DFT results

| crystal | symmetry | case | theory | remark | result | lab value |
|---|---|---|---|---|---|---|
| MoWSe4 | #51 | 2D sheet, 1 layer | optB88-vdW | - | E_vac − E_VBM 5.3 eV | - |
| layered hexagonal aluminum nitride(0001) surface | - | 8.4 Å film | GGA-PBEsol | - | electron affinity 2.0 eV | AlN (phase not stated): electron affinity 1.9 eV (clean surface, approximate) |
| Ta3Te4S2 | - | 2D sheet | DFT-LDA | - | workfunction 4.7 eV | - |
| Si2CO6 | #21 | - | GGA-PBEsol | - | m_e* 0.54 m_e | - |
| cobalt (Co) | - | slab model of the (111) surface, about 8 Å thick, with Fe for the outermost Co | AM05 | - | workfunction 4.9 eV | - |
| NiCoTiSi6 | #107 | - | r²SCAN+rVV10 | - | computed band-gap energy 0.0 eV | - |
| AlGa4InN6 | #156 | neutral aluminum-on-gallium antisite (Al_Ga) (site 1 of 4), 36-atom cell, from the pure elements | PET-OMat-S (machine-learned potential) | - | energy of formation -1.8 eV | - |
| Sr2PdO3 | Immm | neutral O vacancy (next to 1 Pd), under +3.6% of biaxial strain in the (001) plane, 30-atom cell | vdW-DF | - | computed largest gap near E_F 0.236 eV; computed HOMO-LUMO energy gap ΔE_HL 0.195 eV | - |
| Pb3C2Ge(11-20) surface | #156 | 6.0 Å film | PET-OMat-S (machine-learned potential) | - | γ_surf -0.2 J/m² | - |
| Ga4AsPSb2 | #6 | selenium substitutional on phosphorus (Se_P), 1 in 4 | MACE-MPA-0+D3(BJ) (machine-learned potential) | - | ΔE_sub -0.1 eV | - |
| PtRu(11-20) surface | #187 | 6.8 Å film | GGA-PBEsol | - | density of electronic states g(E) within roughly 0.2 eV on either side of the Fermi level 1.494 states/eV per atom | - |
| CoMgO2 | #7 | - | HSE06 hybrid DFT | - | largest atomic spin magnetic moment 2.433 μB | - |
| MoW2S6 | - | sheet | rSCAN | - | E_vac − E_VBM 6.0 eV | - |
| CdZnTe2 | #122 | neutral interstitial tellurium (Te_i), 32-atom cell, from the pure elements | optB88-vdW | doubtful: it includes the strain energy of another functional's geometry | energy of formation 2.5 eV | - |
| SnTaS4 | #10 | 2D sheet, 2 layers | r²SCAN+D3(BJ) | - | mean nearest-neighbour distance 2.482 Å; separation of the outermost nuclei along the surface normal 8.674 Å; average interlayer spacing 5.807 Å | - |
| rock-salt SrTe | Fm-3m | (110) surface, 9.4 Å film | GGA-PBE | - | computed E_g^dir 1.877 eV | bulk SrTe (Fm-3m): smallest direct gap 3.6 eV (optical spectroscopy) |
| pyrite-type palladium diarsenide | - | tin substitutional on arsenic (Sn_As), 1 in 16 | GGA-PBE | - | ΔE_sub 0.4 eV | - |
| rutile-type silica(110) surface | - | 11.8 Å film | HSE06@PBE | - | E_vac − E_VBM 9.3 eV | SiO2 (amorphous): ionisation energy 9.4 eV |
| TaW2N3 | P-62m | (10-10) surface, 4.3 Å film | GGA-PBEsol | - | γ_surf 2.6 J/m² | - |
| Nb3AsP2 | C2 | Te substituting for P (site 2 of 3), 1 in 12 | r²SCAN+D3(BJ)-ATM | - | computed HOMO-LUMO energy gap ΔE_HL 0.000 eV | - |
| AlSc2YN4 | #160 | - | PBEsol0 | - | computed band-gap energy 1.8 eV | - |
| silver(II) oxide (AgO) | #131 | (101) surface, 11.1 Å film | r²SCAN+D3(BJ) | - | density of electronic states g(E) within roughly 0.2 eV on either side of the Fermi level 0.458 states/eV per atom | - |
| Mo2W(001) surface | #69 | 6.7 Å film | LDA (VWN) | doubtful: it includes the strain energy of another functional's geometry | γ_surf 3.4 J/m² | - |
| titanium monosilicide (TiSi) | #65 | neutral silicon-site vacancy (V_Si), 32-atom cell, Ti-rich | WC | doubtful: it includes the strain energy of another functional's geometry | energy of formation 1.1 eV | - |
| titanium dioxide (TiO2) | #180 | (11-20) surface, 12.4 Å film | GGA-PBEsol | - | γ_surf 0.7 J/m² | TiO2 (rutile, P42/mnm): mean surface energy 2.2 J/m² (anhydrous surface) |
| MgHgTe2 | R3m | (11-20) surface, 4.6 Å film | revTPSS | - | computed band-gap energy 2.1 eV | - |
| AlB2-type TaB2 | P6/mmm | (11-20) surface, 6.2 Å film | GGA-PBEsol | - | density of electronic states g(E) within roughly 0.2 eV on either side of the Fermi level 0.213 states/eV per atom | - |
| inverse Heusler CoMn2Si(110) surface | - | 4.0 Å film | GGA-PBE | - | density of electronic states g(E) within roughly 0.2 eV on either side of the Fermi level 0.763 states/eV per atom; spin polarisation of the electronic states near the Fermi level -37.91 %; largest atomic spin magnetic moment 3.648 μB | - |
| ZrSSe | #156 | 2D sheet, 5 layers | PBE+D3(BJ) | - | energy of cleavage 0.5 J/m² | - |
| Ru2TaTi(110) surface | #123 | 4.3 Å film | rev-vdW-DF2 | doubtful: it includes the strain energy of another functional's geometry | γ_surf 2.5 J/m² | - |
| RuCuAl4 | I422 | - | GGA-PBEsol | - | density of electronic states g(E) within roughly 0.2 eV on either side of the Fermi level 0.498 states/eV per atom | - |
| silver (Ag) | #225 | (001) surface, 6.2 Å film | DFT-LDA | doubtful: it includes the strain energy of another functional's geometry | γ_surf 1.3 J/m² | Ag (Fm-3m): mean surface energy 1.13 J/m² |